Simulation summary

PBE gives SnGeTeSe in Cm (4 + 4 superlattice) a volume per atom of 28 Å³ per atom. GFN1-xTB (tight binding) gives CuAu-I Al0.5Ga0.5As a volume per atom of 23 Å³ per atom. GFN1-xTB (tight binding) gives ordered Al0.5Ga0.5As0.5P0.5 in Pmm2, orthorhombic (superlattice with 2/2 periodicity) a volume per atom of 22 Å³ per atom. r2SCAN+rVV10 gives ordered Hf0.5Ti0.5Si in Cmmm, orthorhombic a volume per atom of 16 Å³ per atom. PBE gives CuAu-ordered Ga0.5In0.5Sb a volume per atom of 33 Å³ per atom. PBEsol predicts that Ba2NbTiO6 in P4/mmm has a volume per atom of 13 Å³ per atom. PET-OMat-S (machine-learned potential) gives Co2Ni2CuPd in P3m1, trigonal (superlattice with 2/2 periodicity) a volume per atom of 12 Å³ per atom. PBEsol predicts that Y3Si2F in P-4m2, tetragonal has a volume per atom of 23 Å³ per atom. PET-OMat-S (machine-learned potential) predicts that ZrTiSi2 in Pmn21 has a volume per atom of 16 Å³ per atom. PBE+D3(BJ) predicts that ordered Sn0.5Ge0.5SSe in P3m1, trigonal (superlattice with 1/1 periodicity) has a volume per atom of 22 Å³ per atom. BLYP+D3(BJ) gives ordered In0.5Al0.5As0.5Sb0.5 in Pmm2, orthorhombic a volume per atom of 29 Å³ per atom. PBEsol gives ordered TiTa0.5Nb0.5Ru2 in P4/mmm, tetragonal (superlattice with 2/2 periodicity) a volume per atom of 15 Å³ per atom. PBEsol gives Sr2N in R-3m, rhombohedral a volume per atom of 29 Å³ per atom. PBEsol gives ordered Zr0.5Ti0.5 in P-3m1, trigonal (superlattice with 2/2 periodicity) a volume per atom of 20 Å³ per atom. PBE predicts that Ba3SrBi2 in Immm has a volume per atom of 45 Å³ per atom. EAM (force field) predicts that AlAg in Pmma, orthorhombic (superlattice with 1/1 periodicity) has a volume per atom of 17 Å³ per atom. As measured, AlAg (R-3m) has a volume of 17.18 Å³/atom (diffraction). PBE predicts that BaCaZrNbO6 in Cm, monoclinic (superlattice with 1/1 periodicity) has a volume per atom of 14 Å³ per atom. PET-MAD-S 1.6 (machine-learned potential) gives ordered In0.5Ga0.5BPSb in P3m1, trigonal (superlattice with 2/2 periodicity) a volume per atom of 20 Å³ per atom. PET-OMAD-S (machine-learned potential) predicts that TaW3 in R-3m, rhombohedral has a volume per atom of 16 Å³ per atom. PBEsol gives La2CF in R-3m, rhombohedral a volume per atom of 19 Å³ per atom. PBEsol gives ordered MnSb0.5As0.5 in P-3m1, trigonal (superlattice with 4/4 periodicity) a volume per atom of 17 Å³ per atom. MACE-MPA-0 (machine-learned potential) gives Pt3Pb2TeS in R3m, rhombohedral a volume per atom of 24 Å³ per atom. rev-vdW-DF2 predicts that paraelectric SbSI has a volume per atom of 30 Å³ per atom. Experiment gives SbSI (Pnma) a volume of 29.73 Å³/atom (diffraction). PBEsol predicts that Li2SrTaNbO7 in I4mm, tetragonal (superlattice with 1/1 periodicity) has a volume per atom of 12 Å³ per atom.